Computed values

Crystal & Symmetry & Case & Functional & Remark & Result & experimental value \\
\hline
Y$_3$SbO$_7$ & Cmcm, orthorhombic & - & HSE06 & - & calculated maximum gap around the Fermi energy 4.857 eV; calculated gap between the highest occupied and lowest unoccupied levels 4.857 eV & - \\
Hf$_2$MoZn$_2$ & Cmmm, orthorhombic & substitutional W on the Mo site, substitution level 1/7 & r2SCAN+SOC & doubtful: it includes the strain energy of another functional's geometry & substitution energy 0.39 eV & - \\
(110)-oriented ScZrZn$_2$ surface & P4/mmm, tetragonal & 6.9 Å slab & BLYP & - & surface energy σ 1.25 J/m² & - \\
Sb2SeTe2 & P-1 & As substituting for Se (6-fold site), 1 in 6 & HSE06+D3(BJ) & - & calculated maximum gap around the Fermi energy 0.292 eV; calculated gap between the highest occupied and lowest unoccupied levels 0.000 eV & undoped Sb2SeTe2 (alloy, R-3m): band gap 0.24 eV (300 K, infrared transmission) \\
Ag$_2$SnSe$_3$ & Fdd2, orthorhombic & neutral missing Ag atom (site 3 of 3), vs. pure elements, 24 atoms/cell & PET-OMat-S (machine-learned potential) & - & formation energy E$_f$ 0.66 eV & - \\
MgNb$_2$C & Cm, monoclinic & - & r2SCAN+SOC & - & atomic volume 16.0 Å3/atom & - \\
Pb3S2Se & P21/m & (010) surface, 4.2 Å film & r2SCAN & - & surface energy σ 0.22 J/m² & - \\
potassium hexafluoroiridate(V) (KIrF$_6$) & R$\bar{3}$m, rhombohedral & (11$\bar{2}$0) face, 15.2 Å slab & HSE06 & - & calculated band gap 1.54 eV & - \\
Pb4SnSSe4 & C2/m & - & MACE-MPA-0 (machine-learned potential) & without LO-TO splitting & highest-frequency Γ mode without LO–TO splitting 177 cm^-1 & - \\
PtCoO$_2$ delafossite & - & substitutional Ni on the Co site, x_Ni = 25% & r2SCAN & - & spin polarization ratio near the Fermi energy 47.24 %; total spin moment m$_s$ of the cell 1.42 μB; largest local spin magnetic moment μ$_{spin}$ 1.329 μB & - \\
WTi5C4Si2 & P3m1 & Bi substituting for Si (next to 6 Ti), 1 in 8 & r2SCAN & - & electronic density of states near the Fermi level (within about 0.4 eV) 0.302 states/eV per atom & - \\
monoclinic InGaAl2P2Sb2(010) surface & Cm, no. 8 & 4.1 Å film & PBEsol+D3(BJ) & - & calculated smallest valence-to-conduction band gap at the same k-point 1.726 eV & - \\
MgZn2Cd3S2Se4 & Cm & - & PBEsol & - & ΔH$_f$ -0.74 eV per atom & - \\
(010)-oriented Ag$_2$Cu$_2$TeO$_6$ surface & C2/m, monoclinic & 4.4 Å slab & PBEsol+DMFT & not the ground state & calculated band gap 2.14 eV & - \\
InAlPSb & P3m1 & (11-20) surface, 10.6 Å film & HSE06 & - & calculated smallest valence-to-conduction band gap at the same k-point 1.627 eV & - \\
monoclinic yttrium niobate & - & substitutional As on the Nb site, substitution level 1/4 & PBEsol & - & substitution energy 4.87 eV & - \\